{"compound": "Ca3ZnO4", "space_group": "P4/mmm", "method": "r2SCANh", "theoretical band gap [eV]": 3.9}
{"compound": "Ca2ScRuO6", "space_group": "P2_1/c", "method": "DFT-HSE06", "theoretical band gap [eV]": 2.2}
{"compound": "Hf7B6CN2", "space_group": "Cmmm", "method": "DFT-HSE06", "theoretical band gap [eV]": 0.0}
{"compound": "RbCaZrF7", "space_group": "Cmcm", "method": "an optimally tuned hybrid with spin-orbit coupling", "theoretical band gap [eV]": 11.8}
{"compound": "SrLu2O4", "space_group": "Cmcm", "method": "PBE0", "theoretical band gap [eV]": 5.5}
{"compound": "Sr2Au3Bi", "space_group": "Fmmm", "method": "r2SCAN+rVV10", "theoretical band gap [eV]": 0.0}
{"compound": "PrAlGeH", "space_group": "P4/nmm", "method": "DFT-HSE06", "remark": "4f levels left out", "theoretical band gap [eV]": 0.0}
{"compound": "cinnabar-type mercury selenide", "space_group": "P3_221", "method": "DD-RSH-CAM with spin-orbit coupling", "theoretical band gap [eV]": 1.5, "lab value": "HgSe (F-43m): band gap = 0.0 eV (zero-gap material)"}
{"compound": "orthorhombic zinc germanium nitride", "method": "DFT-HSE06", "theoretical band gap [eV]": 3.2, "lab value": "band gap = 3.3 eV (approximate value)"}
{"compound": "Sc6Zr2N", "space_group": "C2/c", "method": "DFT-r2SCAN", "theoretical band gap [eV]": 0.0}
{"compound": "Al2SeS", "space_group": "P3m1", "method": "DFT-HSE06", "theoretical band gap [eV]": 1.0}
{"compound": "Sr2Sb2O7", "space_group": "Imma", "method": "HSEsol", "theoretical band gap [eV]": 3.5, "lab value": "optical gap = 4.3 eV (from a Tauc plot, at an unstated temperature, by diffuse reflectance, on a powder)"}